DFT results

Q: What does MS-PBEl give for CaCuO<sub>2</sub> (space group No. 123) (biaxially strained by -0.8% in the (110) plane)?
A: The calculated band gap is 0.0 eV.
Measurements on unstrained CaCuO2 (P4/mmm) find a band gap of 1.5 eV.

Q: What does HISS give for MgScCu<sub>2</sub> (space group No. 194)?
A: The calculated band gap is 0.0 eV.

Q: What does HSE give for CaScS<sub>2</sub> (space group No. 166)?
A: The calculated band gap is 0.0 eV.

Task: estimate the r²SCAN result for Ni<sub>5</sub>SiAs (space group No. 123) (keeping the Ni<sub>5</sub>GaAs lattice).
Answer: calculated band gap 0.0 eV

Q: What does HSE give for GdYBi (space group No. 139)?
A: The calculated band gap is 0.0 eV.

Task: estimate the HSE result for AuIrSe<sub>2</sub> (space group No. 166).
Answer: calculated band gap 1.6 eV

Task: estimate the r2SCAN+D3(BJ) result for monoclinic Zn₃SSeTe (space group Cm).
Answer: calculated band gap 1.6 eV

Q: What does HISS give for CaY<sub>2</sub>Ag<sub>2</sub>Au (space group No. 107)?
A: The calculated band gap is 0.0 eV.

Q: What does HSE give for CoI<sub>3</sub> (space group No. 148) (P = 4.5 GPa)?
A: The calculated band gap is 1.2 eV.

Q: What does DD-RSH-CAM give for bulk Janus 3R-MoSSe (P = 6 GPa)?
A: The calculated band gap is 0.9 eV.
Experiment gives MoSSe (P3m1) an optical gap of 1.78 eV (film, 1 layer, 0 K, photoluminescence of the neutral exciton).

Q: What does HISS+SOC give for Sc<sub>2</sub>CF<sub>2</sub> MXene (space group No. 164) (keeping the In<sub>2</sub>CF<sub>2</sub> lattice)?
A: The calculated band gap is 2.6 eV.

Task: estimate the SG4 result for AlW<sub>4</sub> (space group No. 87).
Answer: calculated band gap 0.0 eV

Task: estimate the LAK result for InAl<sub>2</sub>BAs<sub>4</sub> (space group No. 38).
Answer: calculated band gap 0.5 eV

Q: What does LDA (VWN) give for RbCsSc<sub>2</sub>Te<sub>4</sub> (space group No. 187)?
A: The calculated band gap is 0.8 eV.

Task: estimate the HISS result for Ba<sub>3</sub>SrZn<sub>2</sub>S<sub>6</sub> (space group No. 8).
Answer: calculated band gap 3.4 eV

Q: What does HSE give for HfAgIn (space group No. 194) (keeping the HfPdIn lattice)?
A: The calculated band gap is 0.0 eV.

Task: estimate the MS-PBEl result for BeGePAs (space group No. 9).
Answer: calculated band gap 1.0 eV

Task: estimate the HSE result for Au<sub>2</sub>AgPd<sub>2</sub>Sn (space group No. 115).
Answer: calculated band gap 0.0 eV

Task: estimate the HSE result for Pb<sub>2</sub>BiNbO<sub>6</sub> (space group No. 12).
Answer: calculated band gap 2.7 eV

Task: estimate the rVV10 result for MoTaSe<sub>4</sub> (space group No. 187) (keeping the MoVSe<sub>4</sub> lattice).
Answer: calculated band gap 0.0 eV

Task: estimate the TASK result for BeZnSeTe (space group R3m) (+4.5% uniaxial strain along [1-100]).
Answer: calculated band gap 2.4 eV

Q: What does DFT-LDA give for MoCo4Rh2Ga (space group P4/mmm)?
A: The calculated band gap is 0.0 eV.

Task: estimate the DD-r2SCANH result for Mg<sub>2</sub>CuAlSe<sub>4</sub> (space group No. 121) (biaxially strained by +3% in the (100) plane).
Answer: calculated band gap 3.1 eV

Task: estimate the GGA-PBEsol result for chalcopyrite AgInTe<sub>2</sub> (remark: doubtful: the gap is so narrow that the bands may be crossed or inverted).
Answer: calculated band gap 0.1 eV
Experiment gives it a band gap of 0.96 eV.